First-principles data

We ran r2SCAN on ZrCoBi [F-43m] (+1.5% uniaxial strain along [110]) and found that its average volume per atom is 20 Å³ per atom. When NbAs [P63/mmc] is calculated with PBEsol, the formation energy from the elements is -0.5 eV/atom. When Rb₅AgTe₃ [#189] (on the lattice of K5AgTe3) is calculated with PBEsol, the lowest zone-centre optic mode frequency (negative when imaginary) is -30.74 cm-1. When Si₂GeSn [#115] (-2% uniaxial strain along [001]) is calculated with GW (G₀W₀@PBE), the calculated direct band gap is 0.523 eV. We ran HSE06@PBE on paraelectric lithium niobate and found that its calculated band gap is 4.5 eV. Experimentally, LiNbO3 (R3c) has a band gap of 4.0 eV (approximate value). When Pt₂SSe₃ [#8] (+1.6% biaxial strain in the (100) plane, other dimensions held) is calculated with PBE+D3(BJ), the mean nearest-neighbour distance is 2.486 Å, the d_min(S–first shell) is 2.434 Å and the first-shell S bond distance (max.) is 2.454 Å. When CuIn₄AuSn₄ [#5] (-0.75% biaxial strain in the (001) plane) is calculated with PBE+D3 (remark: doubtful: the k-mesh, or the interpolation on it, may be too coarse), the density of states within about 0.2 eV of the Fermi energy is 0.382 states/eV per atom. We ran PET-OMat-S (machine-learned potential) on GeSiO₄ [#4] (-1% biaxial strain in the (001) plane) (remark: without LO-TO splitting) and found that its top zone-centre optical mode is 1129 cm-1. We ran HSEsol on Ba₂ZrHfO₆ [#123] (on the lattice of Pb2ZrHfO6) and found that its calculated direct band gap is 4.985 eV. We ran PET-OMat-S (machine-learned potential) on Al₃AsSb₂ [#44] (+2.4% biaxial strain in the (001) plane) and found that its average volume per atom is 28 Å³ per atom. When barium iron tantalate [#123] (-3% uniaxial strain along [110]) is calculated with r2SCAN (remark: not the ground state), the unit-cell parameter a is 3.981 Å, the lattice constant c is 8.415 Å, the density is 7.569 g/cc, the mean nearest-neighbour distance is 2.139 Å, the d_min(Ta–first shell) is 1.974 Å and the first-shell Ta bond distance (max.) is 1.990 Å. We ran MACE-MPA-0 (machine-learned potential) on tetragonal potassium bifluoride (+0.75% uniaxial strain along [100]) and found that its average volume per atom is 14 Å³ per atom. When unstrained KHF2 (I4/mcm) is measured, the volume is 13.68 Å³/atom (diffraction). We ran WC on W2Mo [P-3m1] (+1.5% biaxial strain in the (0001) plane, other dimensions held) and found that its density of states within about 0.2 eV of the Fermi energy is 0.511 states/eV per atom and its average Fermi velocity is 7.635 10⁵ m/s. When Sr₂ZrRuO₆ [#123] is calculated with AM05 (remark: not the ground state; doubtful), the largest local magnetic moment (spin contribution) is 0.002 μB. When Li2PbWO6 [P4/m] is calculated with PBEsol (remark: doubtful: the gap is so narrow that the bands may be inverted), the orientationally averaged effective hole mass (harmonic average) is 1.704 m_e. We ran PBE+D3(BJ) on In₄Se₃S [#156] (+2% biaxial strain in the (0001) plane) and found that its average volume per atom is 29 Å³ per atom.